Calculated properties

Compound, Space group, System, Method, Remark, Result, observed
C1 Sn1, #187, -, GW (G0W0@PBE), -, computed E_g (direct) 1.518 eV, -
SiO2, C2221, +1% uniaxial strain along [001], BKS (force field), -, E_strain 0.380 meV per atom; σ_uniaxial (tensile > 0) 0.795 GPa, -
SiC, R-3m, -, DFT (PBE), -, lowest ω_opt(Γ) (< 0 if imaginary) 199.1 cm⁻¹, -
hcp Ag, #194, -, optB86b-vdW, -, volume per atom 17 Å³/atom, volume 17.81 Å³/atom (diffraction)
Al2 In2 O3 S3, #146, under 5 GPa pressure, MACE-MPA-0 (machine-learned potential), -, volume per atom 14 Å³/atom, -
Cu4In3AlO8, C2/m, "+1.5% biaxial strain in the (001) plane, other dimensions held", DFT (PBEsol), -, electron effective mass m* 0.48 m₀, -
O6 Pb1 Sr1 Ti1 Zr1, #25, -, PET-MAD-S 1.6 (machine-learned potential), -, volume per atom 13 Å³/atom, -
InGaO3, Cm, -, DFT (PBEsol), -, lattice parameter a 12.20 Å; b 3.177 Å; unit cell dimension c 6.423 Å; D_calc 6.458 g/cc; mean nearest-neighbour (NN) spacing 1.954 Å; β (conventional cell) 106.1 deg, -
ordered PtNiGe0.5Si1.5, #6, (100) in-plane biaxial strain of +0.8%, PET-OMat-S (machine-learned potential), -, volume per atom 14 Å³/atom, -
tetragonal PbTiO3, P4mm, -2.4% biaxial strain in the (001) plane, DFT (PBEsol), -, volume per atom 13 Å³/atom, "unstrained PbTiO3 (P4mm): volume 12.62 Å³/atom (298 K, diffraction)"
Ga1 In1 Se2 Te1, #160, -, DFT-LDA, doubtful, density of states within about 0.2 eV of the Fermi energy 0.314 states/eV per atom, -
Hf2 O9 Pb3 Sn1, #123, -, SevenNet-l3i5 (machine-learned potential), -, volume per atom 14 Å³/atom, -
Cd3Zn3S5Se, P3m1, -, DFT (PBEsol), -, D_calc 4.765 g/cc; mean nearest-neighbour (NN) spacing 2.403 Å; lattice parameter a 3.963 Å; unit cell dimension c 19.80 Å; Cd-site bond length averaged over the 4 nearest neighbours 2.515 Å, -
ordered In0.5Ga0.5S0.25Se0.75, #156, (0001) in-plane biaxial strain of -2%, SCAN, -, electron effective mass m* 0.16 m₀, -
ordered LiTa0.5Nb0.5O3, #5, -2% [010] uniaxial strain, PBE0@PBE, -, computed E_g 6.5 eV, -
Ti1 W6, #69, (001) in-plane biaxial strain of +2.4%, EAM (force field), -, E_strain 27.16 meV per atom; mean in-plane normal stress in the tension-positive convention 10.72 GPa, -
Zr4AlN3, P63/mmc, at 10 GPa, DFT (PBEsol), -, lattice parameter a 3.169 Å; unit cell dimension c 24.45 Å; D_calc 6.776 g/cc; mean nearest-neighbour (NN) spacing 2.312 Å; shortest Zr–neighbor distance in the first coordination shell 2.218 Å; largest Zr–ligand distance in the first coordination shell 2.268 Å, -
Cu1 In1, #166, under 10 GPa pressure, DFT (PBEsol), -, volume per atom 16 Å³/atom, -
Cu1 O2, #227, (001) in-plane biaxial strain of -1%, DFT (PBEsol), -, density of states within about 0.4 eV of the Fermi energy 1.088 states/eV per atom; maximum site-projected spin moment 0.000 Bohr magnetons, -
marcasite-type RuSb2, -, -, DFT-LDA, -, bulk modulus B_0 131 GPa, -
1T-HfSe2, #164, -, DFT-LDA, -, elastic stiffness coefficient c44 15.34 GPa, -
Mn1 O6 Sr2 Zr1, #123, -, SevenNet-0 (machine-learned potential), not the ground state, volume per atom 13 Å³/atom, -
RhTe, P63/mmc, -, DFT (PBEsol), -, ρλ figure of merit for c-axis transport 7.861 10⁻¹⁶ Ω m², -
Mo1 O2, -, sheet, DFT (PBEsol), -, conduction band minimum below the vacuum level 5.6 eV, -